Task: estimate the PBEsol+D3+SOC result for Br6 Lu1 Sb1 (C2).
Answer: calculated band gap 2.75 eV

Q: What does SCAN give for Al1 Cu1 Ga1 Hf1 (Pmmm)?
A: The calculated band gap is 0.00 eV.

Q: What does r2SCAN+rVV10 give for t-LaNbO₄?
A: The calculated band gap is 4.65 eV.
When LaNbO4 (monoclinic fergusonite, C2/c) is measured, the band gap is 4.35 eV (powder, UV-vis diffuse reflectance).

Q: What does HSE06 give for Pb6CdSTe6 (R3m) (-0.75% biaxial strain in the (0001) plane)?
A: The calculated band gap is 0.88 eV.

Task: estimate the vdW-DF3-opt1 result for ordered Ag₂Te₀.₅Se₀.₅ (P4mm).
Answer: calculated band gap 0.23 eV

Q: What does HSE06 give for As1 Cu1 N2 (I4̄2d) (in the CuPN₂ lattice)?
A: The calculated band gap is 2.54 eV.

Q: What does HSE06 give for Al2Se3 (Imm2)?
A: The calculated band gap is 2.49 eV.
When Al2Se3 (α) is measured, the band gap is 3.1 eV.

Q: What does TASK give for Bi1 Br6 Cs1 Na2 (R3)?
A: The calculated band gap is 4.78 eV.